Simulation summary

compound	symmetry	system	theory	remark	ΔEf [eV atom⁻¹]	experiment
CuZr2	I4/mmm	-	DFT (PBE)	-	-0.14	formation enthalpy -32.85 kJ/mol (high-temperature calorimetry)
ordered In0.625Ga0.375	No. 12	-	SevenNet-0 (machine-learned potential)	doubtful	0.05	-
AsIrPPb	No. 156	-	r2SCAN meta-GGA	-	-0.05	-
BiCs4F12Ta	No. 164	-	SevenNet-0+D3(BJ) (machine-learned potential)	-	-2.94	-
ordered Hf0.5Ti0.5N	No. 5	-	PET-MAD-S 1.6 (machine-learned potential)	-	-1.94	-
S3Sb2Y4	No. 215	-	r2SCAN meta-GGA	-	-1.28	-
B4NP3	No. 25	-	DFT (PBEsol)	-	-0.38	-
Cd4Se3Te3Zn2	No. 156	-	DFT-LDA	-	-0.33	-
ordered Ga0.5Al0.5N	No. 8	-	DFT (PBE)	-	-0.90	-
C3Cd2V5	No. 166	-	DFT (PBE)	-	-0.34	-
C3Ge2Si5	No. 119	-	DFT (PBE)	-	0.24	-
ordered Hf0.2Zr0.8O2	No. 139	-	MACE-MPA-0 (machine-learned potential)	-	-3.49	-
FeNi2Pd	No. 25	-	PET-OMat-S (machine-learned potential)	-	-0.06	-
ordered NiGe0.25Si0.75	No. 6	-	DFT (PBE)	-	-0.42	-
HfLaO6Ta	No. 149	-	r2SCAN meta-GGA	doubtful: it includes the strain energy of another functional's geometry	-3.64	-
BiSbTe3	No. 12	-	PET-OMat-S+D3(BJ) (machine-learned potential)	-	-0.17	-
AsCd2I	No. 160	-	optB88-vdW	-	-0.38	-
Hg3SeTe2	No. 119	-	SevenNet-0 (machine-learned potential)	-	-0.19	-
BeCd3Se2Te2	No. 156	-	PBE+D3	doubtful: it includes the strain energy of another functional's geometry	-0.40	-
F2I2PbSr	No. 166	-	WC	doubtful: it includes the strain energy of another functional's geometry	-2.21	-
Ge3IrLa	No. 107	-	DFT (PBEsol)	-	-0.70	-
Ba3SrCo2O6	Cc	-	PBE+U	-	-2.43	-
KO3Ta	No. 63	-	vdW-DF-cx	doubtful: it includes the strain energy of another functional's geometry	-2.54	KO3Ta (perovskite, Pm-3m): formation enthalpy -1408 kJ/mol (powder, calorimetry)
NbVS5	Pmn21	-	DFT (PBEsol)	doubtful: it includes the strain energy of another functional's geometry	-0.55	-
MoNbTe4	No. 187	-	DFT (PBE)	doubtful: it includes the strain energy of another functional's geometry	-0.30	-
Co3Pd	No. 12	magnetic ordering: ferromagnetic	DFT (PBEsol)	-	0.09	-
Al3TiZnZr3	No. 6	-	PET-OMat-S (machine-learned potential)	-	-0.37	-
Ca2In2O5	I4/mmm	-	SevenNet-l3i5 (machine-learned potential)	-	-1.69	-
ordered InP0.375As0.625	No. 38	Amm2 ordering, 54% unlike pairs	r2SCAN meta-GGA	-	-0.38	-
AlLaNbO6Pb	No. 216	-	r2SCAN meta-GGA	-	-2.80	-
AuI6K2Lu	No. 225	-	PET-OMat-S (machine-learned potential)	-	-1.15	-
CSi	No. 194	-	SCAN	doubtful: it includes the strain energy of another functional's geometry	0.51	CSi (phase not stated): formation enthalpy -65.3 kJ/mol, or -0.338 eV/atom (298 K)